{"formula": "Ta", "sg": "Im-3m", "expt.": "shear modulus 69.2 GPa (bcc, polycrystal, 298 K), Young's modulus 186 GPa (wire), Poisson's ratio 0.35 (bcc, soft annealed), C11 261 GPa (bcc, single crystal, 300 K, adiabatic), C12 158 GPa (bcc, single crystal)", "xc": "DFT (r2SCAN)", "isotropic shear modulus [GPa]": 66.4, "isotropic Young's modulus [GPa]": 180, "isotropic Poisson's ratio": 0.353, "elastic constant C11 [GPa]": 275, "elastic constant C12 [GPa]": 168, "elastic constant C13 [GPa]": 168}
{"formula": "Sr2(VO)3(SeO3)5", "sg": "Pnma", "xc": "r2SCAN+D3", "formation energy [eV/atom]": -1.9}
{"formula": "cubic LiCu3TiS4", "sg": "P-43m, #215", "expt.": "band gap 2.23 eV (powder, diffuse reflectance)", "xc": "B3LYP", "calculated band gap [eV]": 3.0}
{"formula": "monoclinic neodymium(III) phosphate (NdPO4)", "sg": "P2_1/c, #14", "expt.": "shear modulus 61 GPa (monazite), Young's modulus 164 GPa (polycrystal)", "xc": "MS2", "isotropic shear modulus [GPa]": 59.8, "isotropic Young's modulus [GPa]": 155, "isotropic Poisson's ratio": 0.293, "elastic constant C11 [GPa]": 272, "elastic constant C12 [GPa]": 76.1, "elastic constant C13 [GPa]": 78.0}
{"formula": "rock salt yttrium(III) nitride", "expt.": "volume 14.65 Å³/atom (diffraction)", "xc": "HSEsol", "volume [Å³/atom]": 14}
{"formula": "monoclinic PrCOB (Ca4PrO(BO3)3)", "sg": "Cm, #8", "xc": "B3LYP", "remark": "4f levels left out", "calculated band gap [eV]": 6.3}
{"formula": "beta-sodium disulphide", "expt.": "formation enthalpy -398 kJ/mol (powder, 298.15 K, experimental value quoted from the National Bureau of Standards tables)", "xc": "MACE-MPA-0 (a learned potential that was trained on PBE), at its own relaxed structure and not DFT's", "formation energy [eV/atom]": -0.8}
{"formula": "chalcopyrite AgFeSe2", "sg": "I-42d, #122", "xc": "vdW-DF3-opt2", "formation energy [eV/atom]": -0.1}